Formula; Space group; Case; experiment; Method; Remark; Result
TiMn2Fe5; I4/mmm; at 10 GPa; -; DFT (PBEsol); doubtful; volume change -4.620 %
Si3C2Sn; P3m1; -; -; hybrid DFT (HSE06); -; "DOS within ~0.4 eV of EF 0.074 states/eV per atom; Voigt–Reuss–Hill shear modulus 89.33 GPa; Hill-averaged Young's modulus 219.3 GPa; elastic constant C11 246.3 GPa; elastic constant C12 77.88 GPa; elastic constant C13 55.44 GPa"
monoclinic germanium dioxide; P21/c; -; -; DFT (r2SCAN); -; electron effective mass m* 0.52 m_e
Ta2W3N5; Amm2; -; -; v2-sregTM; -; DOS within ~0.2 eV of EF 0.387 states/eV per atom
hexagonal vanadium monoxide; P-62m; -; -; r2SCAN+SOC; doubtful: the run may have ended in a false, metastable or unconverged electronic or spin state; net magnetic moment μ 0.5 μB/atom
Ba2TlPCl2; P-6m2; -2.25% uniaxial strain along [1-100]; -; DFT-LDA; -; mean atomic volume 32 Å3/atom
monoclinic Al2Ga2SnO8; C2/m; -; -; DFT (r2SCAN); -; electron effective mass m* 0.34 m_e
orthorhombic Ga4Al3P3As4; Imm2; -; -; TM; doubtful: it includes the strain energy of another functional's geometry; ΔHf -0.4 eV/atom
monoclinic Pb2Hf2ZrO8; C2/m; under an applied pressure of 20 GPa; -; WC; -; electron effective mass m* 1.10 m_e
monoclinic RuFeP4; P2/m; -; -; hybrid DFT (HSE06); -; mean atomic volume 13 Å3/atom
rhombohedral Al6Si5; R-3c; under an applied pressure of 15 GPa; -; hybrid DFT (HSE06); -; volume change -12.82 %
CoPd3Ni4; I4/mmm; -; -; HISS; -; theoretical bandgap energy 0.0 eV
BaAu2BiSb; P21/m; -; -; N12; doubtful; DOS within ~0.2 eV of EF 0.362 states/eV per atom
monoclinic CsRbPdSe2; C2/m; 43% unlike-species pairs, C2/m ordering; -; hybrid DFT (HSE06); -; ΔHf -1.0 eV/atom
tetragonal TiMnRu2; P4/mmm; -; -; DFT (r2SCAN); -; "DOS within ~0.2 eV of EF 0.463 states/eV per atom; Fermi velocity averaged over the Fermi surface 4.463 10⁵ m/s; spin polarisation in the vicinity of the Fermi level 59.05 %; maximum atom-resolved spin moment 3.435 μ_B"
L12 TiPt3; Pm-3m; -3% uniaxial strain along [110]; -; DFT (r2SCAN); -; "density 17.62 g cm⁻³; mean NN distance 2.692 Å; shortest Pt–neighbor distance in the first coordination shell 2.692 Å; longest center-to-vertex distance in the Pt coordination polyhedron 2.784 Å; mean ε_trans 0.871 %"
rhombohedral YScN2; R-3m; -; -; DFT-LDA; -; theoretical bandgap energy 0.0 eV
monoclinic cobalt metaborate; C2/c; 90° spin spiral; -; DFT-LDA; -; "maximum atom-resolved spin moment 2.481 μ_B; total energy relative to the calculation initialised with parallel magnetic moments 124.6 meV per Co atom"
trigonal Hf3Co2NiSi3; P3m1; -; -; DFT (PBEsol); -; ΔHf -0.5 eV/atom
orthorhombic Ca2In; Cmcm; -; Ca2In (Pnma): volume 32.53 Å³/atom (diffraction); DFT (r2SCAN); -; mean atomic volume 33 Å3/atom
orthorhombic CoFe5; Amm2; +2.4% [100] uniaxial strain; -; DFT (PBEsol); doubtful; mean atomic volume 10 Å3/atom
hexagonal Sn2Se3Te; P-6m2; -; -; rev-vdW-DF2; -; mean atomic volume 27 Å3/atom
cubic Nb3Pt; Pm-3n; in the Hf3Pt lattice; -; DFT (r2SCAN); -; DOS within ~0.2 eV of EF 1.403 states/eV per atom
orthorhombic BaAg2Pd; Cmcm; -; -; DFT (PBEsol); -; mean atomic volume 24 Å3/atom